With DFT-HSE06, we obtain for Nb2GaAl3 [R-3m] (at 9 GPa) a computed energy band gap of 0.00 eV.
With DFT-r2SCAN, we obtain for trigonal CaS$_3$Sr$_2$ [P$\bar{3}$m1] an average volume per atom of 26.1 Å³ per atom.
Calculations on rhombohedral Ge$_{11}$Sn$_3$ [R3m] with SOGGA (remark: doubtful: it includes the strain energy of another functional's geometry) yield an E$_{form}$ of 0.05 eV atom⁻¹.
Calculations on rhombohedral C$_2$Nb$_2$W [R3m] with DFT-PBEsol yield an in-plane ρ$_0$ × λ (⊥ c) of 9.233 10⁻¹⁶ Ω m², a ρ$_{0λ}$ along c of 7.064 10⁻¹⁶ Ω m², a Poisson's ratio (Voigt–Reuss–Hill average) of 0.279, a polycrystalline longitudinal sound velocity of 6.803 km/s, a transverse elastic wave velocity in the polycrystal of 3.766 km/s and a Debye temperature from elastic constants of 542.4 K.
With DFT-HSE06, we obtain for rhombohedral BiBr$_6$CsNa$_2$ [R3] (+2.4% biaxial strain in the (0001) plane) a computed lowest direct bandgap of 4.511 eV.
With DFT (LDA), we obtain for CsK2AsO4 [I-42m] a K$_0$ of 43 GPa.
Calculations on tetragonal In$_5$P$_4$Sb [I$\bar{4}$m2] (-3% biaxial strain in the (001) plane, other dimensions held) with DFT-r2SCAN yield a lowest optical phonon frequency at Γ (imaginary shown as negative) of 32.17 cm^-1.
With DFT-HSE06, we obtain for CaAl4 [I4/mmm] a computed energy band gap of 0.00 eV.
With DFT-PBEsol, we obtain for orthorhombic AuLaSi [Pmmm] (on the lattice of LaZnSi) a λ$_{ep}$ of 0.526 and an average distance an electron travels between collisions at 300 K of 5.886 nm.
Calculations on orthorhombic AlAuTa$_2$ [Cmm2] with DFT-r2SCAN yield a density of states within about 0.2 eV of the Fermi energy of 0.461 states/eV per atom, an average Fermi velocity of 4.316 10⁵ m/s, a polarization-averaged intraband plasma energy of 4.203 eV and a mean ρ$_0$ × λ over crystal directions of 15.85 10⁻¹⁶ Ω m².
With MACE-MPA-0 (machine-learned potential), we obtain for Rb3Cr3SeS5 [Cm] a K$_0$ of 53 GPa.
With DFT-PBEsol, we obtain for BaTeF6 [C2/m] an E$_{form}$ of -2.76 eV atom⁻¹.
With TM, we obtain for rhombohedral Pd$_6$SeTe$_3$ [R3] an average volume per atom of 20.2 Å³ per atom.
Calculations on tetragonal BHg$_2$LiSe$_4$ [I$\bar{4}$] (+3% biaxial strain in the (001) plane, other dimensions held) with DFT-r2SCAN (remark: doubtful) yield a static dielectric constant of 20.8.
Calculations on rhombohedral In$_2$PSb [R3m] (on the lattice of In2AsSb) with DFT-r2SCAN yield a mean nearest-neighbour (NN) spacing of 2.687 Å and a mean bond length between the P site and its 4 nearest neighbours of 2.672 Å.
With revPBE0, we obtain for monoclinic nitrogen [C2/c] (+2% uniaxial strain along [001]) a computed lowest direct bandgap of 10.57 eV. In the lab, N2 (Pa-3) shows an optical gap of 8.5 eV (film, 6 K, VUV absorption).
With DFT-PBEsol, we obtain for monoclinic C$_6$GeSi$_3$ [Cm] (remark: doubtful: two programs disagree under PBEsol) a conduction-band effective mass of 0.57 m₀.
Calculations on tetragonal Bi$_2$Mg$_2$Sr [I4/mmm] (-1% biaxial strain in the (001) plane) with SevenNet-l3i5+D3(BJ) (machine-learned potential) yield a lowest optical phonon frequency at Γ (imaginary shown as negative) of 34.77 cm^-1.
With DFT-r2SCAN, we obtain for monoclinic Cd$_2$O$_3$Zn [Cc] (remark: without LO-TO splitting) a highest-frequency Γ mode without LO–TO splitting of 519 cm^-1.
Calculations on Hf4Si2AsPTe4 [I-42m] with vdW-DF2 yield an E$_{form}$ of -0.58 eV atom⁻¹.
Calculations on rhombohedral C$_3$In$_4$ [R$\bar{3}$m] with MACE-MPA-0 (machine-learned potential) yield an elastic constant C$_{44}$ of 19.43 GPa, a Poisson's ratio (Voigt–Reuss–Hill average) of 0.343, a polycrystalline longitudinal sound velocity of 3.595 km/s, a transverse elastic wave velocity in the polycrystal of 1.758 km/s and a Debye temperature from elastic constants of 227.2 K.
With r2SCANh, we obtain for zircon-type scandium vanadate a computed energy band gap of 3.85 eV. Experiment gives ScVO4 (I41/amd) an optical gap of 3.49 eV (77 K, lowest band of the luminescence excitation spectrum).
With DFT-HSE06, we obtain for monoclinic AgSScSe [Cm] (-3% biaxial strain in the (010) plane, other dimensions held) a computed lowest direct bandgap of 2.241 eV.
Calculations on trigonal AlBGa$_2$P$_4$ [P3m1] (-1.5% biaxial strain in the (10-10) plane) with r2SCAN+rVV10+SOC yield an average volume per atom of 17.7 Å³ per atom.
With DFT-r2SCAN, we obtain for tetragonal cadmium thiogallate [I$\bar{4}$] (on the lattice of CoGa2S4) a lowest optical phonon frequency at Γ (imaginary shown as negative) of 83.07 cm^-1.
Calculations on orthorhombic TaW$_5$ [Cmmm] (at 1.5 GPa) with EAM (force field) yield an average volume per atom of 16.0 Å³ per atom.
With HISS+SOC, we obtain for cubic polonium dioxide [Fm$\bar{3}$m] a computed lowest direct bandgap of 4.286 eV.
Calculations on tetragonal Cu$_2$SrTe$_2$ [I4/mmm] (+2.4% uniaxial strain along [100]) with BLYP yield a strain energy E$_s$ of 3.379 meV/atom and a uniaxial normal stress (compression negative) of 1.657 GPa.
Calculations on trigonal strontium zinc oxide [P3$_1$21] with DFT-PBEsol yield an average volume per atom of 15.0 Å³ per atom. In experiments on SrZnO2 (Pnma), the volume is 13.90 Å³/atom (diffraction).
Calculations on Pt4AgTi4Cu [Pmm2] with DFT-PBEsol yield an average volume per atom of 14.9 Å³ per atom.
Calculations on trigonal Al$_2$Bi$_3$In$_2$P [P3m1] with DFT-HSE06 yield an E$_{form}$ of -0.08 eV atom⁻¹.
Calculations on orthorhombic CuHfLaS$_4$ [Imma] with DFT-PBEsol yield a K$_0$ of 61 GPa.